Computed values

alpha-quartz SiO2 (P3221), +2.4% strain along the [0001] axis, no transverse cell relaxation by DFT-PBEsol -> calculated lowest direct bandgap 5.930 eV; vs measured: unstrained SiO2 (P42/mnm): optical gap = 8.75 eV (single crystal, 290 K, optical absorption threshold)
Rb6ClBr5 (C2/m), +1% biaxial strain in the (100) plane by DFT-r2SCAN -> calculated electronic band gap 4.86 eV
PtNi2 (I4/mmm) by DFT-r2SCAN -> near-Fermi-level density of states (DOS, window half-width ≈ 0.2 eV) 1.124 states/eV per atom, average band velocity magnitude at EF 3.489 10⁵ m/s, spin polarisation near the Fermi level -68.96 %, max. atomic spin moment ms 0.872 μB
K2PbO2 (Immm) by DFT-PBEsol -> heat of formation -1.03 eV atom⁻¹
simple cubic Bi (Pm-3m) by DFT-PBEsol -> V/N 33.4 A^3/atom; vs measured: Bi (R-3m): volume = 34.99 Å³/atom (4 K, diffraction)
GeHf3C3Sn (P3m1), at 6 GPa by DFT-r2SCAN -> calculated electronic band gap 0.00 eV
HfTiWSi6 (P2) by DFT-r2SCAN -> volumetric mass density 7.428 g/cc, nearest-neighbor distance averaged over all atoms 2.549 Å, a-axis lattice constant 4.758 Å, lattice parameter b 6.563 Å, lattice parameter c 4.759 Å, lattice angle β of the conventional cell 119.5 degrees
VMn2Si2P10 (C2/c) by DFT-PBE -> V/N 14.8 A^3/atom
Ba3HfTi2O9 (Cmmm) by MACE-MPA-0+D3(BJ) (machine-learned potential) -> wavenumber of the lowest-lying optical phonon at the Brillouin zone centre (negative if imaginary) -259.2 1/cm
CaPbRu2O6 (P4/mmm) by DFT-r2SCAN -> total magnetic moment per atom 0.42 Bohr magnetons per atom
NaFeAs (P4/nmm), -1% isotropic strain within the (001) plane by PET-OMat-S (machine-learned potential) -> V/N 17.9 A^3/atom
HfWTi2O8 (Pm), +1% isotropic strain within the (001) plane by LAK (remark: doubtful) -> near-Fermi-level density of states (DOS, window half-width ≈ 0.4 eV) 0.408 states/eV per atom
MoNi (P4/mmm) by DFT (LDA) -> near-Fermi-level density of states (DOS, window half-width ≈ 0.2 eV) 1.070 states/eV per atom, average band velocity magnitude at EF 3.935 10⁵ m/s
Ni2RhAl3 (P4/mmm) by PET-OMat-S (machine-learned potential) -> heat of formation -0.78 eV atom⁻¹
RhCo4Ni (P3m1), ε_[1-100] = +1.5%, uniaxial by DFT-PBEsol -> a-axis lattice constant 2.542 Å, lattice parameter c 12.09 Å, volumetric mass density 9.857 g/cc, nearest-neighbor distance averaged over all atoms 2.445 Å, shortest center-to-vertex distance in the Rh coordination polyhedron 2.504 Å, longest Rh–neighbour distance in the first coordination sphere 2.593 Å
Li3BiTe4 (I-42m) by PW91 (remark: doubtful: it includes the strain energy of another functional's geometry) -> heat of formation -0.49 eV atom⁻¹